Simulation summary

Compound  Symmetry  Case  Theory  Result  measured
LuTl3  Pm-3m  -  PET-OMAD-S (machine-learned potential)  E_form -0.19 eV/atom  -
Pt  -  -  DFT (PBEsol)  bulk modulus B 291 GPa  bulk modulus 278.3 GPa (298 K, isothermal)
ZnO  -  -  DFT (PBE)  average volume per atom 12.5 Å3/atom  volume 11.80 Å³/atom (diffraction)
AlB2-type ScB2  P6/mmm  -  r2SCAN meta-GGA  average DOS within approximately ±0.4 eV of the Fermi level 0.264 states/eV per atom  -
antifluorite Ir2P  -  -  r2SCAN meta-GGA  E_form -0.47 eV/atom  -
B2 MgAg  -  -  DFT-LDA  highest Γ-point phonon frequency of the simulation cell 256.9 cm-1; Poisson's ratio (Hill) 0.320; polycrystalline longitudinal elastic wave velocity vl 4.439 km s⁻¹; isotropic aggregate VS 2.286 km s⁻¹; ΘD (elastic) 296.5 K  -
AgIr3  Pm-3m  -  PET-OMAD-S (machine-learned potential)  bulk modulus B 273 GPa  -
omega-phase Ti  -  at 6 GPa  DFT (PBEsol)  mean carrier speed at the Fermi energy 2.505 10⁵ m/s; polycrystalline shear modulus in the Voigt-Reuss-Hill approximation 67.96 GPa; aggregate Young's modulus Y (VRH) 175.5 GPa; c11 231.1 GPa; c12 105.9 GPa; c13 74.08 GPa  Ti (P6/mmm) at ambient pressure: shear modulus 60 GPa (polycrystal, resonant ultrasound), Young's modulus 152 GPa (polycrystal, resonant ultrasound), C11 178.9 GPa (300 K, measured polycrystal stiffness), C12 90.2 GPa (300 K, measured polycrystal stiffness), C13 60.8 GPa (300 K, measured polycrystal stiffness)
nickeline (NiAs)  -  +1% biaxial strain in the (0001) plane  revPBE  average volume per atom 15.2 Å3/atom  unstrained NiAs (P63/mmc): volume 14.07 Å³/atom (diffraction)
AlB2-type NbB2  P6/mmm  -  MS2  average volume per atom 9.2 Å3/atom  -
4H-Ag  P63/mmc  -1.5% biaxial strain in the (0001) plane  DFT (PBE)  average volume per atom 17.5 Å3/atom  unstrained Ag (P63/mmc): volume 18.04 Å³/atom (diffraction)
LuNbO4  I4_1/amd  -  DFT-LDA  average volume per atom 13.4 Å3/atom  -
O3-NaRhO2  R-3m  +1% biaxial strain in the (0001) plane  DFT (PBEsol)  out-of-plane strain ε⊥ for the (0001) orientation -0.892 %  -
rock-salt HfN  Fm-3m  at 6 GPa  DFT-LDA  average volume per atom 10.9 Å3/atom  HfN (Fm-3m) at ambient pressure: volume 11.53 Å³/atom (diffraction)
MnP-type PtSi  -  -  DFT (PBEsol)  a-axis lattice constant 5.572 angstrom; lattice parameter b 3.609 angstrom; unit-cell parameter c 5.922 angstrom; volumetric mass density 12.45 g/cm³; ⟨dNN⟩ 2.422 angstrom  a = 5.595, b = 3.603, c = 5.932 Å (diffraction, on the paper's own axes), density 12.394 g/cm³ (MnP type, X-ray density)
NbMoCSi  P3m1  -  MACE-MPA-0 (machine-learned potential)  bulk modulus B 212 GPa  -